First-principles data

[LAK] WMoN2 (Pmm2), Sn substituting for Mo, 1 in 8 (remark: doubtful: it includes the strain energy of another functional's geometry): substitution energy = 3.2 eV
[EAM (force field)] TaW2 (Fmmm, no. 69): volume = 16 Å³ per atom
[HSE06@PBE] Al2O3 (alumina) (R-3, no. 148): computed band gap = 7.6 eV; vs lab value: Al2O3 (corundum (alpha), R-3c): optical gap 8.8 eV (300 K, optical spectroscopy)
[HSE06@PBE] NaLiSe (F-43m, no. 216), (110) surface plane, 18.4 Å film (remark: doubtful: the cells may differ in a second way, such as a distortion that only some of them made, so their differences needn't come from the stated change): computed smallest direct gap = 3.096 eV
[DFT (r2SCAN)] Pb4CdTe5 (I4/m, no. 87), (110) surface plane, 21.2 Å film: ionization energy = 4.7 eV
[HSE06@PBE] 3R-molybdenum disulfide (R3m, no. 160), nanosheet, 1 layer: ionization energy = 6.1 eV; vs lab value: MoS2 (2H monolayer, P63/mmc): ionisation energy 6.02 eV (monolayer, UPS)
[DFT (PBEsol)] LiAg2NbS4 (P-42m): electron effective mass = 1.25 electron masses
[PBE+D3(BJ)] TiPtS4 (P-3m1, no. 164), neutral vacancy on the Pt sublattice, 24-atom cell: density of states within about 0.4 eV of the Fermi level = 0.391 states/eV per atom
[DFT (PBE)] PdPt3SiGe3 (I4mm): density of states within about 0.4 eV of the Fermi level = 0.220 states/eV per atom, energy of mixing from Pd4SiGe3 and Pt4SiGe3 in the I4mm structure = -2.092 meV/atom
[PBE+D3(BJ)] SbGaSe2Te (Pm): volume = 25 Å³ per atom
[optB88-vdW] ZrNbZn2 (Amm2, no. 38), (010) surface plane, 6.3 Å film (remark: doubtful: it includes the strain energy of another functional's geometry): surface energy = 1.9 J/m²
[DFT (PBEsol)] NaTaO3 (sodium tantalate) (R-3, no. 148): highest zone-centre vibration of the computed cell = 780.5 cm⁻¹
[rVV10] BiInI2Br4 (P1), sheet, 1 layer: cleavage energy = 0.2 J/m²
[MACE-MPA-0+D3(BJ) (machine-learned potential)] PbZnO2 (P2_1/m, no. 11), (010) surface plane, 9.2 Å film (remark: doubtful: the cells may differ in a second way, such as a distortion that only some of them made, so their differences needn't come from the stated change): surface energy = 0.7 J/m²
[DFT (PBEsol)] ScZnAlO4 (R3m, no. 160), (11-20) surface plane, 4.9 Å film: surface energy = 0.8 J/m²
[rSCAN] ZrTiPt2Te8 (P2/m, no. 10), Bi replacing Te (site 2 of 4), 6.25% Bi: density of states within about 0.4 eV of the Fermi level = 0.420 states/eV per atom
[DFT (LDA)] HgTe (F-43m): highest zone-centre vibration of the computed cell = 152.2 cm⁻¹
[MS2] HfTi2NiSi4 (Pm, no. 6): computed band gap = 0.0 eV
[PBE0@PBE] Sb2SeTe2 (R3m), sheet, 2 layers: computed smallest direct gap = 1.089 eV; vs lab value: bulk Sb2SeTe2 (R-3m): band gap 0.34 eV (296 K, optical transmission)
[optB86b-vdW] In2TeSe (R3m, no. 160), nanosheet, 3 layers: computed band gap = 0.5 eV
[DFT (PBEsol)] EuO (europium monoxide), (110) slab, about 9 Å thick, with Y for the outermost Eu: mean distance to the nearest neighbour = 2.347 Å, height between the outermost atoms = 6.863 Å, distance from a replaced site to the nearest atom of the rest of the film = 2.317 Å
[MACE-MPA-0 (machine-learned potential)] Pb2TeS (P4/mmm, no. 123): volume = 32 Å³ per atom
[PBEsol0] Cs3Rb2Ca2As3 (Imm2, no. 44): computed band gap = 1.2 eV
[DFT (PBE)] PdNi2 (I4/mmm), Zn substituting for Ni, 1 in 18: density of states within about 0.4 eV of the Fermi level = 1.431 states/eV per atom, spin polarisation near the Fermi level = -60.94 %, net spin moment of the cell = 13.32 μB, largest spin moment on one atom = 0.740 μB
[PBE+D3(BJ)] Ta2Br5Cl3 (Cm, no. 8): electron effective mass = 1.80 electron masses
[Stillinger-Weber (force field)] Cd3Hg3S3Te2Se (P31m, no. 157): bulk modulus = 52 GPa
[DFT (PBEsol)] TiWAl (Fmm2, no. 42), (001) surface plane, 20.9 Å film: surface energy = 2.3 J/m²
[hybrid DFT (HSE06)] GeSb2Te4 (GST124) (R3m, no. 160), nanosheet, 1 layer (remark: doubtful): ionization energy = 5.4 eV
[DFT (LDA)] Sc2Te3 (R-3m), sheet, 1 layer: ionization energy = 5.3 eV
[PET-MAD-S 1.6+D3(BJ) (machine-learned potential)] AlGaAs2 (Cm, no. 8), (010) surface plane, 6.0 Å film: surface energy = 0.9 J/m²
[DFT (PBE)] Cu2InAlO4 (P-3m1, no. 164), (10-10) surface plane, 10.8 Å film: ionization energy = 4.9 eV
[DFT (LDA)] Al4B24CN27 (P1, no. 1): largest spin moment on one atom = 0.316 μB